Computed values

## A15 AuNb3
r²SCAN results
atomic volume: 17.8 Å³/atom
experimental value: volume = 17.56 Å³/atom (diffraction)